r²SCAN run on CdBrI, 2D sheet, biaxial strain ε_∥ = -0.8% (remark: doubtful) finished: VBM depth below vacuum = 6.78 eV
r²SCAN run on Li2CoHfF8 (space group I-4) finished: highest spin moment of any atom = 2.790 μB
LDA run on IrNi3Si4 (space group Pm) finished: atomic volume = 12.2 A^3/atom
WC run on ScIn3O6 (space group R32), R32 chemical order, 38% hetero-pairs (remark: doubtful: it includes the strain energy of another functional's geometry) finished: ΔE relative to the R3 configuration = -0.631 meV/atom
r²SCAN run on GaCdInO4 (space group R3m), at 7.5 GPa finished: effective mass of electrons = 0.21 m₀
MACE-MPA-0 (machine-learned potential) run on Pt5NiGe3Si (space group Amm2) finished: lowest ω_opt(Γ) (< 0 if imaginary) = 40.28 1/cm
PET-OMat-S (machine-learned potential) run on Tl2MoO6 (space group P-31m) finished: bulk modulus K = 145 GPa
MACE-MPA-0 (machine-learned potential) run on Ti2SiGeN4O2 (space group P1), +1% equibiaxial strain in (001), other strain components zero finished: E_strain = 1.730 meV/atom, average in-plane stress (tensile positive) = 1.840 GPa
GFN1-xTB (tight binding) run on wurtzite SiC, +1.5% isotropic strain within the (0001) plane finished: E_strain = 7.572 meV/atom, average in-plane stress (tensile positive) = 6.970 GPa
PBE run on YScTa2O8 (space group P2) (remark: doubtful) finished: hole effective mass (harmonic mean over directions) = 2.681 m₀
LDA run on In4GaAlN6 (space group P3m1), +1% uniaxial strain along [11-20] finished: lattice parameter a = 3.372 angstrom, c-axis length = 16.54 angstrom, mass per unit volume = 6.481 g cm⁻³, ⟨d_NN⟩ = 2.016 angstrom, minimum distance from Al to its nearest neighbors = 1.858 angstrom, maximum first-shell Al–neighbour separation r_max = 2.024 angstrom
LAK run on Mo2SSe2Te (space group P21/m) finished: effective mass of electrons = 0.67 m₀
Stillinger-Weber (force field) run on Hg4ZnS2Te3 (space group R3m) (remark: without LO-TO splitting) finished: highest-frequency Γ mode without LO–TO splitting = 330 1/cm
MACE-MPA-0 (machine-learned potential) run on C14 Laves phase BaMg2 finished: atomic volume = 33.7 A^3/atom; vs measured: volume 34.04 Å³/atom (293 K, diffraction)
PBE run on Mg2YVO6 (space group Cc) finished: hole effective mass (harmonic mean over directions) = 5.428 m₀
HSE06@PBE run on paraelectric LiNbO3 finished: calculated energy gap = 4.46 eV; vs measured: LiNbO3 (ferroelectric, congruent, R3c): optical gap 3.94 eV (UV-VIS absorption)
LDA run on RuAl (space group Pm-3m), lattice fixed to that of RuSi finished: DOS within ~0.2 eV of E_F = 0.695 states/eV per atom, average v_F = 6.225 10⁵ m/s
BKS (force field) run on SiO2 (space group P213), +2.4% uniaxial strain along [110] (remark: doubtful) finished: E_strain = -6.300 meV/atom, uniaxial normal stress (compression negative) = 1.670 GPa
PET-OMAD-S (machine-learned potential) run on hexagonal YSi2, +1% isotropic strain within the (0001) plane (remark: without LO-TO splitting) finished: highest-frequency Γ mode without LO–TO splitting = 395 1/cm
rev-vdW-DF2 run on WMoBi2I2 (space group P-6m2) finished: DOS within ~0.2 eV of E_F = 1.136 states/eV per atom
MACE-MPA-0 (machine-learned potential) run on AgNi2Al (space group P3m1) finished: atomic volume = 13.7 A^3/atom
PBE run on PbGeCl4 (space group R-3m) finished: atomic volume = 26.7 A^3/atom
PBE0@PBE run on PbSnO2, sheet, +1% biaxial strain in its plane finished: calculated energy gap = 3.98 eV
PBEsol run on Co2Ag3Cu (space group P2/m), under an applied pressure of 4.5 GPa finished: atomic volume = 13.5 A^3/atom
GW (G₀W₀@PBEsol) run on ScGa2AlO6 (space group Cm) finished: calculated energy gap = 5.18 eV
PBEsol run on NaCuTiN2 (space group P-4m2) (remark: without LO-TO splitting) finished: highest-frequency Γ mode without LO–TO splitting = 545 1/cm
PET-OMat-S (machine-learned potential) run on Al8P3As5 (space group Pm) finished: atomic volume = 22.5 A^3/atom
PBEsol run on KInP2S7 (space group C2), +3% isotropic strain within the (010) plane finished: hole effective mass (harmonic mean over directions) = 1.068 m₀, E_strain = 4.188 meV/atom, average in-plane stress (tensile positive) = 0.803 GPa
r²SCAN run on Na2CdVF7 (space group Imma) finished: highest spin moment of any atom = 1.850 μB
revPBE run on Li2MgSi2O6 (space group R-3), under an applied pressure of 12 GPa finished: calculated energy gap = 6.86 eV
PBEsol run on Zn6SeTe5 (space group P3m1), +2% uniaxial strain along [1-100] finished: hole effective mass (harmonic mean over directions) = 0.214 m₀, E_strain = 2.113 meV/atom, uniaxial normal stress (compression negative) = 1.321 GPa
MACE-MPA-0+D3(BJ) (machine-learned potential) run on BaYbPCl (space group R3m) finished: C44 = 33.37 GPa